DFT results

compound & symmetry & case & theory & remark & result & expt. \\
\hline
CaZn & P6_3/mmc & - & DFT-LDA & - & density of states within about 0.4 eV of the Fermi energy 0.776 states/eV per atom & - \\
MnNi5Zn6 (001) surface & Immm & 16.9 Å thick layer & r²SCAN & - & work function φ 4.47 eV & - \\
Hf5In & P4/mmm & (110) surface, 6.6 Å film & r²SCAN & - & mean distance to the closest neighbouring atom 3.016 Å; film thickness t from the outermost nuclear positions 4.820 Å; shortest interatomic contact 2.976 Å & - \\
TiPtPdAu & I-4m2 & - & r²SCAN & - & density of states within about 0.2 eV of the Fermi energy 0.373 states/eV per atom; average vF 5.003 10⁵ m/s & - \\
Ta3Ga2N (001) surface & P4_132 & 7.0 Å thick layer & r²SCAN & - & density of states within about 0.2 eV of the Fermi energy 0.496 states/eV per atom & - \\
Ni8In2Bi & P4/mmm & neutral Ni-site vacancy (V_Ni) (site 3 of 3), relative to the pure elements, supercell of 44 atoms & r2SCAN+rVV10 & - & formation energy 0.45 eV & - \\
Co3Se4O10Cl2 & C2/m & substitutional Fe impurity at the Co site (Fe_Co) (site 2 of 2), on 1 of 6 sublattice sites & PBEsol+DMFT & - & max. long-lived d moment (PM state) 3.848 μB; maximum instantaneous local moment of a d shell 3.868 μB & - \\
Cr5Al8 & R3m & substitutional Ge impurity at the Al site (Ge_Al) (next to 9 Al and 3 Cr), on 1 of 16 sublattice sites & r²SCAN & doubtful & substitution energy E_sub 0.77 eV & - \\
SrSc4Zn5 & P4/mmm & - & r2SCAN+SOC & - & density of states within about 0.2 eV of the Fermi energy 0.704 states/eV per atom & - \\
TaPt & P4/nmm & - & WC & - & density of states within about 0.2 eV of the Fermi energy 0.480 states/eV per atom; average vF 5.140 10⁵ m/s & - \\
Hf2Sn2Ge4SO15 & Cm & two solute atoms far from each other & HSE12+SOC & doubtful: it includes the strain energy of another functional's geometry & E(pair) − E(isolated defects) -0.631 eV & - \\
Rh2O3(II)-type Fe2O3 & - & - & GGA-PBEsol & - & density of states within about 0.4 eV of the Fermi energy 0.778 states/eV per atom; DOS spin polarization near EF -82.91 %; maximum local spin moment 0.887 μB & Fe2O3 (α, corundum, R-3c): ordered moment 5 μB (for Fe, approximate, neutron diffraction) \\
ordered CaSe0.5Te0.5 & P4/mmm & substitutional As impurity at the Se site (As_Se), 25% As doping & RS-DDH & - & calculated maximum gap around the Fermi energy 1.150 eV; calculated highest occupied to lowest unoccupied eigenvalue gap 0.000 eV; total magnetic moment per cell 1 μB & - \\
CaHSBr & P6_3mc & substitutional Cl impurity at the Br site (Cl_Br), on 1 of 18 sublattice sites & DFT-LDA & doubtful: it includes the strain energy of another functional's geometry & substitution energy E_sub -0.20 eV & - \\
K2HgSeTe (100) surface & P2_1/m & 15.9 Å thick layer & r2SCAN+D3(BJ)-ATM & - & γ_surf 0.18 J/m^2 & - \\
Hf2PtS6 & P-3m1 & substitutional P impurity at the S site (P_S) (site 3 of 3), on 1 of 24 sublattice sites & r2SCAN+rVV10 & - & calculated maximum gap around the Fermi energy 0.624 eV; calculated highest occupied to lowest unoccupied eigenvalue gap 0.000 eV & - \\
Sn4BiAsP & P2_1/m & - & BEEF-vdW & - & density of states within about 0.4 eV of the Fermi energy 0.399 states/eV per atom & - \\
LaCoNiP2 (100) surface & I-4m2 & 7.6 Å thick layer & r²SCAN & - & work function φ 3.91 eV & - \\
ZnAl4As4Se & R3m & - & rSCAN & - & hole effective mass mh* harmonically averaged over directions 0.330 m_e & - \\
IrPt2Sn4 & R-3m & (11-20) surface, 10.6 Å film & r²SCAN & - & calculated band gap 0.00 eV & - \\
Pt7Cu & Fm-3m & - & r²SCAN & - & a 7.812 Å & a = 7.789 Å (diffraction) \\
CaRuO3 & R-3c & - & GGA-PBEsol & doubtful & net magnetic moment μ 0.00 μ_B/atom & - \\
La3BiO6 & R-3 & substitutional Sr impurity at the La site (Sr_La), on 1 of 12 sublattice sites & PET-OMat-S (machine-learned potential) & - & substitution energy E_sub 2.49 eV & - \\
MgZr2Ti (110) surface & P4/mmm & 4.3 Å thick layer & HSE & - & calculated band gap 0.00 eV & - \\
Sn2Se3 & R-3m & sheet, 3 layers & r2SCAN+D3(BJ) & - & calculated band gap 0.00 eV & - \\
Li4OBrCl & Cmcm & - & MACE-MPA-0 (machine-learned potential) & - & vt (polycrystal) 2.416 km s⁻¹; Debye temperature from elastic constants 329.5 K & - \\
ordered In0.375Ga0.625P & Cm & substitutional Cd impurity at the Ga site (Cd_Ga) (site 2 of 5), on 1 of 15 sublattice sites & r2SCAN+D3(BJ) & - & calculated maximum gap around the Fermi energy 1.139 eV; calculated highest occupied to lowest unoccupied eigenvalue gap 0.000 eV & - \\
Cu8Li3Zn3 & C2/m & - & SG4 & doubtful: it includes the strain energy of another functional's geometry & E_form -0.07 eV atom⁻¹ & - \\
SrMgAg & - & (100) film, about 8 Å thick (on the ordered crystal's own axes), with Cu for the outermost Ag & MGGAC & - & work function φ 3.32 eV & - \\
In6AlN7 & R3m & substitutional Sn impurity at the Al site (Sn_Al), on 1 of 4 sublattice sites & GGA-PBEsol & doubtful: it includes the strain energy of another functional's geometry & substitution energy E_sub 2.35 eV & - \\
CsScCdBr6 & P312 & - & r²SCAN & - & calculated maximum gap around the Fermi energy 3.411 eV; calculated highest occupied to lowest unoccupied eigenvalue gap 3.411 eV & - \\
Fr2AgInCl6 & Fm-3m & substitutional Mg impurity at the In site (Mg_In), on 1 of 4 sublattice sites & GGA-PBEsol & doubtful: the moment doesn't fit the electron count, so bands are partly filled on this k-mesh & total magnetic moment per cell 0.675 μB; maximum local spin moment 0.076 μB & - \\